Calculated properties

## cubic perovskite cesium cadmium fluoride, (001) biaxial strain, ε = +1%
SevenNet-0 (machine-learned potential) results
volume per atom: 19.3 Å^3/atom

## monoclinic WSSe (Cm), (100) biaxial strain, ε = -1.6%
GFN1-xTB (tight binding) results
volume per atom: 17.4 Å^3/atom

## Sc4IrPtGa2 (R-3m), +1.6% biaxial strain in the (0001) plane
DFT (PBEsol) results
volume per atom: 17.8 Å^3/atom

## Zr2HfO6 (I4/mmm), at 3 GPa
BLYP results
volume per atom: 11.3 Å^3/atom

## trigonal In3NPAs (P3m1)
DFT (PBEsol) results
volume per atom: 22.7 Å^3/atom

## cubic K2SiF6 (Fm-3m), +3% uniaxial strain along [111]
DFT-LDA results
volume per atom: 13.2 Å^3/atom
experiment: unstrained K2SiF6 (Fm-3m): volume = 14.95 Å³/atom (298 K, diffraction)

## rhombohedral SbAlNP (R3m)
DFT (r2SCAN) results
volume per atom: 18.4 Å^3/atom

## hexagonal AlBNP (P-6m2)
PET-MAD-S 1.6+D3(BJ) (machine-learned potential) results
volume per atom: 14.8 Å^3/atom